crystal & symmetry & case & functional & remark & result & experiment \\
\hline
Ta4Cr3 & I4/mmm & - & PBEsol & - & E_f 0.0 eV/atom & - \\
tetragonal rutile SnO2 & - & - & HSE06 & - & calculated direct gap E_g,dir 2.927 eV & band gap 3.6 eV (rutile, single crystal) \\
VPd5Te & P4/mmm, No. 123 & +1.5% [001] uniaxial strain, lateral dimensions fixed & PBEsol+DMFT & - & largest long-lived d-shell local moment in the paramagnetic state 2.141 Bohr magnetons; maximum equal-time d-shell moment 2.652 Bohr magnetons & - \\
Ba2PtNi3 & R-3m, No. 166 & - & PBEsol & - & compression modulus 94 GPa & - \\
Cu2PbSe2Te & Imm2, No. 44 & - & r2SCAN & - & density 6.605 g/cc; ⟨d_NN⟩ 2.481 Å; a-axis lattice constant 4.146 Å; lattice parameter b 12.72 Å; lattice parameter c 5.909 Å; mean bond length between the Pb site and its 4 nearest neighbours 2.869 Å & - \\
Au8Ag2InGa & C2/m, No. 12 & atomic ordering with C2/m symmetry & PBEsol & - & mean atomic volume 17 A^3/atom & - \\
MgCrGaO4 & Imma & - & r2SCAN & not the ground state & absorption edge at α = 10 μm⁻¹ 4.762 eV; optical reflectivity at a wavelength of 589 nm 12.37 %; refractive index at a wavelength of 589 nm 2.085; imaginary part of the refractive index at 589 nm 0.000; refractive index at a wavelength of 193 nm 2.124; imaginary part of the refractive index at 193 nm 1.275 & - \\
Pb3Zn2Se2Te3 & Immm, No. 71 & - & r2SCAN & - & E_f -0.4 eV/atom & - \\
MnFe4Pd2Ni & P4/mmm & +2.4% uniaxial strain along [100] & r2SCAN & - & mean atomic volume 13 A^3/atom & - \\
C14H10N2 & P21/c, No. 14 & pressure: 2 GPa & r2SCAN+D3(BJ) & - & a-axis lattice constant 10.33 Å; lattice parameter b 5.387 Å; lattice parameter c 7.640 Å; density 1.628 g/cc; ⟨d_NN⟩ 1.139 Å; shortest C–neighbor distance in the first coordination shell 1.077 Å & C14H10N2 (P21/c): a = 10.756, b = 5.601, c = 8.329 Å (single crystal, 296 K, single-crystal X-ray diffraction, on the paper's own axes) \\
Nb4Mo3Ru & Pmmm, No. 47 & - & PBEsol & - & E_f -0.2 eV/atom & - \\
WTa2Al8 & C2/m, No. 12 & - & LDA (VWN) & - & calculated electronic band gap 0.0 eV & - \\